DFT results

Compound  Space group  Case  Method  Calculated band-gap energy [eV]  expt.
LaNiCuZn  R3m  on the lattice of YNiCuZn  HSE06  0.0  -
PdNb₂S₄Se₂  C2/m  uniaxial [010] strain of -0.5%  vdW-DF-cx  0.0  -
CuScSn  P63mc  -  LDA  0.0  -
LaScTa₂O₈  C2  under biaxial strain of -1% in the (100) plane  GW (G0W0@HSE06)  5.9  -
Mn4SSe3  Cm  on the lattice of Zn4SSe3  PBEsol+DMFT  2.5  -
barium orthogermanate (Ba₂GeO₄)  I4/mmm  uniaxial [001] strain of +1%  HSE06  4.2  -
ordered Cs₀.₅Rb₀.₅ZnSb  P3̄m1  using the CsRbZn₂As₂ cell parameters  Hartree-Fock  5.3  -
ordered LiIn₀.₅Ga₀.₅Se₂  I4̄  -  optB88-vdW  1.6  -
CdPbBr₆  R3̄  -  r2SCAN  0.5  -
NaYO2  P63/mmc  -  DSH  7.2  -
reidite (ZrSiO4)  I41/a  +2.4% biaxial strain in the (001) plane  HSE06  5.8  unstrained ZrSiO4 (I41/amd): band gap = 7.1 eV (estimate from synchrotron-excited luminescence spectra)
BaCa₂SeO₆  R3̄  under biaxial strain of +1% in the (0001) plane  PBE0  5.3  -